r2SCAN meta-GGA predicts that TaCoSi2 (space group Pnnm) has a formation enthalpy of -0.51 eV atom⁻¹.
diffusion Monte Carlo on cohesion (with LDA's fixed nodes, against r2SCAN+rVV10) gives Br<sub>2</sub>CaF<sub>8</sub> (space group P4/mcc, no. 124) a DMC correction to the cohesive energy of -0.28 eV atom⁻¹.
a photovoltaic cell's simulation (drift-diffusion, with HSE06's gap and AMSET on r2SCAN's bands) gives S<sub>7</sub>Te (space group P2<sub>1</sub>2<sub>1</sub>2<sub>1</sub>, no. 19) (light: 450, lifetime: 1, gap: HSE06, bands: semilocal) a η<sub>PV</sub> (450 nm laser illumination) of 55.0 %, a V<sub>oc</sub> under 450 nm laser irradiation of 1.98 V, a short-circuit current density J<sub>sc</sub> normalized to laser irradiance at 450 nm of 328 mA/W and a fill factor under 450 nm laser illumination of 85 %.
r2SCAN+rVV10 gives O<sub>5</sub>V<sub>2</sub> (space group Cm, no. 8) a theoretical bandgap of 0.27 eV. Experimentally, O5V2 (orthorhombic layered (Pmmn)) has an optical gap of 2.3 eV (single crystal, 300 K, transmission EELS).
the Wannier-Mott model (on r2SCAN's masses and permittivity) gives GaInS<sub>3</sub> (space group Cmc2<sub>1</sub>, no. 36) (remark: by the Wannier-Mott model) a theoretical exciton binding energy E<sub>b</sub> accounted for in the optical band gap of 0.08 eV.
r2SCAN meta-GGA gives CrSn<sub>4</sub>Ti<sub>2</sub> (space group C2/m, no. 12) an atomic volume of 22.0 Å³/atom.
r2SCAN+rVV10 gives Mg<sub>2</sub>(CH<sub>2</sub>O<sub>2</sub>N)(BO<sub>3</sub>) (space group C2, no. 5) a theoretical bandgap of 5.05 eV.
r2SCAN+rVV10, harmonic gives Cs<sub>5</sub>InTe<sub>4</sub> (space group I222, no. 23) a lowest optical phonon frequency ω<sub>opt</sub>(Γ) in r2SCAN (< 0 if imaginary) of 29 cm⁻¹, a highest q = 0 phonon frequency from the analytic part of the r2SCAN dynamical matrix of 159 cm⁻¹, a lowest r2SCAN phonon frequency at zone-boundary points q = G/2 (negative if imaginary) of -9 cm⁻¹, a phonon ω<sub>min</sub> (r2SCAN, negative if imaginary, else 0) of -9 cm⁻¹ and a max. phonon freq. (r2SCAN) of 168 cm⁻¹.
r2SCAN meta-GGA gives Mn<sub>3</sub>Pd<sub>2</sub> (space group Immm, no. 71) a modulus of rigidity of 63 GPa and a Young's modulus of 161 GPa.
r2SCAN+rVV10 predicts that GaGe<sub>2</sub>InTe(001) (space group I-4m2, no. 119) has a surface energy of 0.79 J m⁻².
a learned potential, on a structure that the potential relaxed and DFT didn't gives Co<sub>2</sub>InLa<sub>2</sub> (space group Cmmm, no. 65) a V<sub>MLIP</sub> (MLIP-relaxed geometry, not DFT-relaxed) of 23.13 Å³/atom, a MLIP formation energy (MLIP-relaxed structure, no DFT relaxation) of -0.254 eV atom⁻¹ and a MLIP energy above competing phases (MLIP-relaxed structure, no DFT relaxation) of 25 meV/atom.
r2SCAN meta-GGA predicts that CrCuMgSnVZn (space group Cmcm, no. 63) has a density ρ of 6.35 g cm⁻³, a formation energy with respect to competing phases of 145 meV/atom, a cohesive energy per atom of 3.09 eV atom⁻¹ and a total DOS at the Fermi energy of 0.39 per eV per atom.
r2SCAN+U gives Cu<sub>5</sub>FeGa<sub>2</sub>O<sub>13</sub>Rh<sub>4</sub> (space group P-6m2, no. 187) a bulk modulus B<sub>0</sub> of 183 GPa.
r2SCAN meta-GGA predicts that GaLi<sub>2</sub>Mn<sub>2</sub>Te<sub>5</sub> (space group C2, no. 5) has a magnetization M of 0.90 μB/atom.
r2SCAN+rVV10 predicts that PY (space group F-43m, no. 216) has a density ρ of 3.23 g cm⁻³ and a cohesive energy per atom of 5.22 eV atom⁻¹. In experiments on PY (Fm-3m), the density is 4.388 g/cm³ (X-ray) and the cohesive energy is 1051 kJ/mol (heats of formation).
r2SCAN meta-GGA predicts that O<sub>6</sub>V<sub>5</sub> (space group P-1, no. 2) has a largest site-resolved magnetic moment of 1.96 Bohr magnetons, a μ<sub>0M</sub> of 0.00 T and an energy gain of the FM state over the most stable alternative spin configuration of -274 meV per magnetic atom.
r2SCAN meta-GGA gives GaPO4 (space group Cmcm) a formation enthalpy of -2.23 eV atom⁻¹. Measurements on GaPO4 (trigonal, P3121) find a formation enthalpy of -1413 kJ/mol.
r2SCAN meta-GGA predicts that NaTaWN4 (space group P-1) has a formation enthalpy of -0.73 eV atom⁻¹.
r2SCAN+rVV10 gives AsCuMoS (space group R3m, no. 160) a formation energy with respect to competing phases of 77 meV/atom.
r2SCAN+U predicts that Li<sub>2</sub>MgO<sub>2</sub> (space group Ibca, no. 73) (spin-restricted) has an atomic volume of 10.0 Å³/atom.
r2SCAN meta-GGA gives SrSc2O4 (space group P21/m) an atomic volume of 14.4 Å³/atom.
HSE06 hybrid DFT gives ordered Cd<sub>0.5</sub>Zn<sub>0.5</sub>S (space group Pmn2<sub>1</sub>, no. 31) an atomic volume of 22.6 Å³/atom.
r2SCAN+rVV10 gives LaSbTe<sub>3</sub> (space group R3m, no. 160) an atomic volume of 35.8 Å³/atom.
r2SCAN meta-GGA predicts that GeN<sub>3</sub>PSr (space group C2, no. 5) has an atomic volume of 13.5 Å³/atom.